* MgCd2ZnO4 (Pm), +1% uniaxial strain along [001]: DFT-PBE theoretical smallest direct gap 0.534 eV
* Re2AgGa (P4/mmm, tetragonal), under 8 GPa pressure: BLYP density of states within about 0.2 eV of the Fermi level 0.842 states/eV per atom, mean Fermi velocity 4.495 10⁵ m/s
* FePd3 (Pm-3m, cubic), with the lattice vectors of FeNi3: DFT-r2SCAN net magnetic moment 1.05 μB per atom [experiment: unstrained FePd3 (Cu3Au type, Pm-3m): saturation moment per atom = 1.1 μB (polycrystal, atomically ordered, extrapolated to 0 K, magnetisation)]
* fluorite-type nickel disilicide, -4.5% strain applied along the [001] axis: DFT-PBE lowest optical phonon at the zone centre (negative if imaginary) 296.3 cm⁻¹
* InB2P3 (R3, rhombohedral): DFT-PBE hole mass (harmonic mean over directions) 0.344 m_e
* TiO2 (titania) (P3_121, trigonal): GFN1-xTB (tight binding) mean electron effective mass 2.01 electron masses [experiment: TiO2 (anatase, I41/amd): electron mass = 1 m_e (smallest effective mass, slightly oxygen-deficient)]
* MgMnCo2Ag2 (P2_1/m, monoclinic): SevenNet-l3i5 (machine-learned potential) shear modulus (Hill average) 35.43 GPa, Young's modulus (Hill average) 95.42 GPa, Poisson's ratio (Hill average) 0.347, longitudinal speed of sound in a polycrystal 4.390 km/s, transverse speed of sound in a polycrystal 2.127 km/s, elastic Debye temperature 291.2 K
* willemite-II Si3N4 (I-43d), +2.4% uniaxial strain along [001]: DFT-PBEsol (remark: doubtful) hole mass (harmonic mean over directions) 1.302 m_e
* GeBi3SbTe7 (P3m1, trigonal), -1.2% biaxial strain parallel to (0001): rev-vdW-DF2 theoretical band gap 0.38 eV
* HfMoN2 (P4/mmm, tetragonal): PET-OMAD-S (machine-learned potential) shear modulus (Hill average) 136.9 GPa, Young's modulus (Hill average) 359.6 GPa, elastic constant C11 487.4 GPa, elastic constant C12 311.0 GPa, elastic constant C13 159.6 GPa, elastic constant C33 657.2 GPa
* In4PAs3 (I-42m): PET-OMat-S (machine-learned potential) (remark: without LO-TO splitting) highest zone-center phonon frequency 287 cm⁻¹
* WRuP2Br2 (P-6m2, hexagonal): rev-vdW-DF2 density 7.322 g/cm³, mean distance to the nearest neighbour 2.524 Å, lattice constant a 3.353 Å, lattice constant c 11.80 Å, mean distance from the Ru site to its 6 nearest neighbours 2.603 Å
* InAlN2 (P3m1, trigonal), -1% strain applied along the [0001] axis: GW (G₀W₀@PBE) theoretical smallest direct gap 1.997 eV [experiment: Al0.5In0.5N (alloy, wurtzite, P63mc): optical gap = 2.56 eV (film, sputtered on sapphire, degenerate n-type 10^20-10^21 cm-3, Burstein-Moss shifted)]
* NaLi5As2 (P3m1, trigonal): PET-OMat-S+D3(BJ) (machine-learned potential) volume 16.3 Å³ per atom
* VMo4 (Fmmm, orthorhombic): PBE+SOC density of states within about 0.2 eV of the Fermi level 0.563 states/eV per atom
* TiTaSiGe (Pmmm, orthorhombic): LDA (VWN) density of states within about 0.2 eV of the Fermi level 0.499 states/eV per atom
* InGa3P4 (P3m1): DFT-HSE06 theoretical band gap 1.63 eV
* Sc2GaAlO6 (Cm, monoclinic), -1.5% strain applied along the [100] axis: optB88-vdW mean electron effective mass 0.60 electron masses
* Fe2STe, freestanding sheet: MS2 (remark: doubtful) work function 4.41 eV
* SiO2 (silicon dioxide) (C2/c, monoclinic): DFT-r2SCAN (remark: doubtful) hole mass (harmonic mean over directions) 2.762 m_e
* 2H-tungsten diselenide: PBE+D3(BJ) volume 19.9 Å³ per atom [experiment: volume = 20.15 Å³/atom (diffraction)]
* RuBC (P-6m2): MACE-MPA-0 (machine-learned potential) (remark: doubtful: it relaxed to a cell whose proportions differ from the given one's by over 8%) formation energy 0.41 eV per atom
* La3AlC (Pm-3m): DFT-PBE lattice constant a 5.202 Å, density 5.374 g/cm³, mean distance to the nearest neighbour 2.817 Å, shortest distance from C to its first shell of neighbours 2.601 Å, longest distance from C to its first shell of neighbours 2.601 Å
* hexagonal-diamond germanium (P6_3/mmc, hexagonal): SevenNet-l3i5 (machine-learned potential) volume 23.9 Å³ per atom [experiment: Ge (Fd-3m): volume = 22.64 Å³/atom (298 K, diffraction)]